At the PW91 level, LaBiLu2O6 (Pm) shows a hole mass (harmonic mean over directions) of 1.769 m_e. At the GW (G0W0@PBE) level, indium monosulfide (C2/m) shows a calculated band gap of 1.31 eV. Measurements on InS (orthorhombic, Pnnm) find a band gap of 2.11 eV (single crystal, 10 K, optical absorption). According to CHGNet 0.3.0 (machine-learned potential), MnPd2 (Pnma) (+1.5% uniaxial strain along [001]) (remark: doubtful: it relaxed to a cell whose proportions differ from the given one's by over 8%) has an energy relative to the unstrained cell of 0.525 meV/atom and a uniaxial stress, positive in tension of 0.799 GPa. At the PBE level, Heusler LiNi2Sn shows a lattice constant a of 6.010 Å, a density of 7.438 g/cm³, a mean distance to the nearest neighbour of 2.602 Å, a shortest distance from Ni to its first shell of neighbours of 2.602 Å and a longest distance from Ni to its first shell of neighbours of 2.602 Å. As measured, it has a = 5.963 Å (diffraction). According to SevenNet-l3i5 (machine-learned potential), Cu4InGa3O8 (P-3m1) (-1% biaxial strain in the (10-10) plane) has a volume of 11.9 Å³/atom. At the PET-OMAD-S (machine-learned potential) level, ZrTi6N7 (R-3m) (+1.5% uniaxial strain along [1-100]) shows an energy relative to the unstrained cell of 2.414 meV/atom and a uniaxial stress, positive in tension of 5.199 GPa. According to PBEsol, Mg14MoGa (Amm2) has a lattice constant a of 10.06 Å, a lattice constant b of 6.116 Å, a lattice constant c of 10.75 Å, a density of 2.539 g/cm³ and a mean distance to the nearest neighbour of 2.991 Å. According to PBE, cesium calcium bromide (P63/mmc) (remark: without LO-TO splitting) has a highest zone-center phonon of 266 cm-1. According to MACE-MPA-0 (machine-learned potential), V3TaNb2C6 (P-6) (+1.2% shear strain between [11-20] and [1-100]) has an energy relative to the unstrained cell of 0.242 meV/atom and a shear stress of 0.555 GPa. At the PBE level, θ-Al2O3 (C2/m) (+2.25% shear strain between [001] and [010]) shows an energy relative to the unstrained cell of 0.989 meV/atom and a shear stress of 1.450 GPa. At the PBEsol level, YRu3Si2 (P6/mmm) (-1% biaxial strain in the (0001) plane) shows a strain normal to the (0001) plane of 1.087 %. According to vdW-DF-cx, Cd2TeSe (Cm) (-1.5% uniaxial strain along [010]) has a hole mass (harmonic mean over directions) of 0.169 m_e, an energy relative to the unstrained cell of 0.709 meV/atom and a uniaxial stress, positive in tension of -0.469 GPa. According to PET-OMAD-S (machine-learned potential), SnGeSi6 (R3m) has a volume of 21.9 Å³/atom. At the PBE level, AgAl3 (P4/mmm) shows a resistivity times mean free path, ρλ (along c) of 10.35 10⁻¹⁶ Ω m². At the BLYP level, CdZn3O4 (Pm) (-3% biaxial strain in the (001) plane) shows a calculated smallest direct gap of 0.399 eV. Experimentally, CdZn3O4 (alloy, P63mc) has a band gap of 2.46 eV (film, near-band-edge luminescence). At the PBE level, hcp iridium (-3% biaxial strain in the (0001) plane) shows a density of states within about 0.2 eV of the Fermi level of 1.158 states/eV per atom, a mean Fermi velocity of 5.702 10⁵ m/s, an energy relative to the unstrained cell of 53.81 meV/atom and a mean in-plane stress, positive in tension of -22.10 GPa.